First-principles data

Formula, Symmetry, System, Method, Remark, Calculated band gap [eV], experimental value
Zr2InZn, "P4/mmm, no. 123", -, HSE06, -, 0.00, -
MgAg2Cu, I4/mmm, "+2.4% biaxial strain in the (110) plane, other dimensions held", r2SCAN+SOC, -, 0.00, -
Ag, "Fm-3m, no. 225", (110) in-plane biaxial strain of +1.5%, HSE06, -, 0.00, "unstrained Ag (Fm-3m): band gap = 0 eV (a metal, no gap)"
Ba2BiSbO5, "P21, no. 4", -, r2SCAN, -, 2.29, -
Zr2AgIn, "Pmm2, no. 25", -, HSE06, -, 0.00, -
CaSe3, "Pc, no. 7", in the BaSe3 lattice, PBEsol, -, 0.59, -
SrCu2O4, Pmna, on the lattice of CaCu2O4, HSE06, -, 2.47, -
Sc2InAlN4, C2/m, "-2.4% uniaxial strain along [100], other dimensions held", B1WC, -, 2.68, -
CuBiZrS4, "Imma, no. 74", -, DSH, -, 0.98, -
MgGaAlSeS2Te, "P1, no. 1", -, AM05, -, 2.03, -
Cu2GeS2Te, "Imm2, no. 44", -, PBEsol, doubtful: the gap is so narrow that the bands may be crossed or inverted, 0.08, -
GaAl6As7, "R3m, no. 160", -, HSE06, -, 2.05, -
TaNbSi2C4, P3m1, -1.5% biaxial strain in the (10-10) plane, HSE06, -, 0.00, -
Cu2Ga2SeTe3, "C2, no. 5", -, revPBE0+SOC, -, 1.73, -
V3Ag2, "Fmmm, no. 69", -, LDA, -, 0.00, -
scheelite-type BaMoO4, "I41/a, no. 88", +0.8% axial strain in the [100] direction, DD-r2SCANH, -, 7.04, "unstrained BaMoO4 (scheelite, I41/a): optical gap = 4.47 eV (powder, ball-milled 30 min at 850 rpm, crystallite size 27 nm, UV-Vis absorption)"
Al3GaSb2Bi2, "Fmm2, no. 42", -3% axial strain along [010] at fixed cross-section, PBEsol, doubtful: the gap is so narrow that the bands may be crossed or inverted, 0.14, -
BaCaScTaO6, "F-43m, no. 216", -, DSH, -, 5.99, -
L12 FePt3, -, -, AM05, not the ground state, 0.00, -
LiZnAsO4, "I-4, no. 82", in the LiZnPO4 lattice, r2SCANh, -, 4.91, -
Sc2Se3, "P-3m1, no. 164", in the Sc2S3 lattice, r2SCANh, -, 1.36, unstrained Sc2Se3 (Fddd): band gap = 2.13 eV
Ga2S3, Imm2, +1% biaxial strain in the (001) plane, TASK, -, 2.80, unstrained Ga2S3 (Cc): band gap = 3.2 eV
YTaN2, P63/mmc, on the lattice of ScTaN2, HSE06, -, 0.00, -
PbSnAs2, "I-42d, no. 122", in the CdSnAs2 lattice, HISS, -, 0.00, -
BiSbTe5, "Cm, no. 8", -3% axial strain in the [010] direction, DD-r2SCANH, -, 0.83, -
α-SnS, Pnma, -1% uniaxial strain along [001], r2SCAN, -, 1.17, "unstrained SnS (herzenbergite, Pnma): band gap = 1.1 eV (indirect)"
HfRu2Ge, "P4/mmm, no. 123", in the TiRu2Ge lattice, HSE06, -, 0.00, -
wurtzite CdTe, P63mc, -, sX-LDA, -, 1.36, "CdTe (wurtzite, P63mc): band gap = 1.53 eV (nanostructure, micro-photoluminescence)"
B4PAsSb2, "Pmm2, no. 25", -, HSE06, -, 0.86, -
ordered MgSe0.5Te0.5, "R3m, no. 160", (0001) in-plane biaxial strain of -3.6%, optB86b-vdW, -, 1.59, -
LaSc2NS2, "P-3m1, no. 164", -, mBEEF, -, 0.00, -
TaTi3Si4, "Pmm2, no. 25", -, HSE06, -, 0.00, -